Computed values

When La2RuZn4 in P4/nmm, no. 129 is calculated with PET-OMat-S (machine-learned potential), the bulk modulus is 74 GPa. When Rh4Zn3Sb in I4/mmm, no. 139 is calculated with DFT (PBEsol), the lowest optical phonon at the zone centre (negative if imaginary) is 115.2 cm⁻¹. When Ru2CoCuAl4 in P4mm, no. 99 is calculated with r2SCAN meta-GGA, the net moment is 0.1 μB/atom. We ran DFT (PBEsol) on the (001) facet of RhCo3Ni2Al6 in C2/m, no. 12 (18.3 Å thick film) and found that its mean distance to the nearest neighbour is 2.444 Å, its distance between the film's outermost nuclei is 16.50 Å and its shortest distance between two atoms is 2.379 Å. When the (110) facet of Fe5Pt2Pd2Ni in P4mm, no. 99 (7.5 Å thick film) is calculated with HSE12, the calculated band gap is 0.0 eV. When substitutional Cu on the Co site (CuCo) in L21 Co2FeAl (1/16 substitution) is calculated with BEEF-vdW, the density of states within about 0.4 eV of the Fermi level is 0.447 states/eV per atom, the spin polarisation near the Fermi level is -10.48 %, the net spin moment of the cell is 38.99 μB and the largest spin moment on one atom is 2.755 μB. When the (10-10) facet of strontium monotelluride in P6_3/mmc, no. 194 (15.9 Å thick film) is calculated with HISS+SOC, the calculated band gap is 2.6 eV. In the lab, bulk SrTe (Fm-3m) shows a smallest direct gap of 3.6 eV (optical spectroscopy). When Li3AcBi2 in P-3m1, no. 164 is calculated with PET-MAD-S 1.6 (machine-learned potential), the shear modulus (Hill average) is 21.58 GPa, the Young's modulus (Hill average) is 52.43 GPa, the elastic constant C11 is 63.54 GPa, the elastic constant C12 is 9.11 GPa, the elastic constant C13 is 15.08 GPa and the elastic constant C33 is 71.16 GPa. When a neutral Pt-on-Co antisite in Co2Pt in I4/mmm (27-atom cell) is calculated with DFT-LDA, the density of states within about 0.4 eV of the Fermi level is 1.157 states/eV per atom, the spin polarisation near the Fermi level is -34.59 %, the net spin moment of the cell is 31.2 μB and the largest spin moment on one atom is 1.699 μB. We ran DFT (PBEsol) on the (100) surface of RbCaCl3 in P4/mbm (7.4 Å film) and found that its ionization energy is 7.0 eV. We ran HSE06 hybrid DFT on In substituting for Zn (site 3 of 4) in Zn6SSe5 in Pmm2 (1 in 24) and found that its calculated widest gap near the Fermi level is 2.089 eV and its calculated gap between filled and empty levels is 0.000 eV. When the (010) facet of Ag2Cu3In in Cm, no. 8 (6.1 Å thick film) is calculated with r2SCAN meta-GGA, the work function is 4.2 eV.